DFT results

With AM05, we obtain for rock-salt ZrN in Fm-3m (remark: without LO-TO splitting) an ω$_{max}$(Γ) of 501 1/cm.

With PBE, we obtain for ordered Ta$_{0.5}$Nb$_{0.5}$N in P$\bar{6}$m2, No. 187 (uniaxial strain ∥ [1$\bar{1}$00]: +3.6%) a volume per atom of 11.2 Å^3/atom.

Calculations on ordered W$_{0.5}$Mo$_{0.5}$S$_{0.5}$Se$_{1.5}$ in P3m1, No. 156 (biaxially strained by -2.25% in the (0001) plane) with PET-MAD-S 1.6+D3(BJ) (machine-learned potential) yield an energy difference ΔE with respect to the unstrained lattice of 15.12 meV atom⁻¹ and a mean in-plane stress (negative in compression) of -5.607 GPa.

Calculations on lithium bismuthate in R$\bar{3}$c, No. 167 with LDA (remark: doubtful: it includes the strain energy of another functional's geometry) yield a formation enthalpy of -1.37 eV atom⁻¹.

Calculations on PtZnSeTe in P4/mmm (+2.4% uniaxial strain along [110], other dimensions held) with PBEsol yield a density of states N(E) averaged over approximately E$_F$ ± 0.2 eV of 0.346 states/eV per atom, an average electron speed at the Fermi level of 9.537 10⁵ m/s and a σ$_{uniaxial}$ (tensile > 0) of 4.538 GPa.

With PBEsol+D3, we obtain for GaIn$_2$Se$_3$ in C2/m, No. 12 (remark: doubtful: it includes the strain energy of another functional's geometry) a formation enthalpy of -0.50 eV atom⁻¹.

Calculations on ZnCa$_5$O$_6$ in P$\bar{6}$m2, No. 187 (biaxially strained by +3% in the (0001) plane) with r2SCAN yield an electron effective mass of 0.47 m_0.

Calculations on PbGeSi$_4$N$_8$ in F$\bar{4}$3m, No. 216 with PET-MAD-S 1.6+D3(BJ) (machine-learned potential) yield a frequency of the lowest Γ-point optical mode (negative values denote imaginary frequencies) of 167.5 1/cm.

With PBEsol, we obtain for NbZrSn$_2$O$_6$ in R3m, No. 160 a density of states N(E) averaged over approximately E$_F$ ± 0.2 eV of 0.430 states/eV per atom, a VRH shear modulus G of 39.22 GPa, a VRH-averaged elastic modulus E of 107.3 GPa, an elastic constant C$_{11}$ of 208.8 GPa, an elastic constant C$_{12}$ of 119.6 GPa and an elastic constant C$_{13}$ of 107.3 GPa.

With r2SCAN, we obtain for Si2CGe in Pmm2 a volume per atom of 15.5 Å^3/atom.

Calculations on SnCSi$_2$Te$_8$ in P3m1, No. 156 with revPBE+D3(BJ) yield a density of states N(E) averaged over approximately E$_F$ ± 0.4 eV of 0.732 states/eV per atom.

With LDA, we obtain for KVSO6 in P212121 a maximum first-shell V–neighbour separation r$_{max}$ of 1.784 Å.

With PET-MAD-S 1.6 (machine-learned potential), we obtain for indium monosulfide in I4/mcm, No. 140 (uniaxial strain ∥ [110]: -2.25%) a volume per atom of 25.3 Å^3/atom. Measurements on unstrained InS (Pnnm) find a volume of 23.29 Å³/atom (diffraction).

Calculations on MnPt$_8$Fe$_7$ in Cmmm, No. 65 with PBE yield a density of states N(E) averaged over approximately E$_F$ ± 0.4 eV of 0.777 states/eV per atom, a spin polarization P close to the Fermi level of -24.46 % and a maximum atom-resolved spin moment of 3.437 μB.

Calculations on Sn$_2$Fe$_5$HfGe$_2$ in Cm, No. 8 with MACE-MPA-0 (machine-learned potential) yield a VRH shear modulus G of 38.64 GPa and a VRH-averaged elastic modulus E of 100.3 GPa.

With WC, we obtain for CsPbBr3 in I4/mcm (remark: doubtful: it includes the strain energy of another functional's geometry) a relative energy vs. the Pnma polymorph of 6.19 meV atom⁻¹.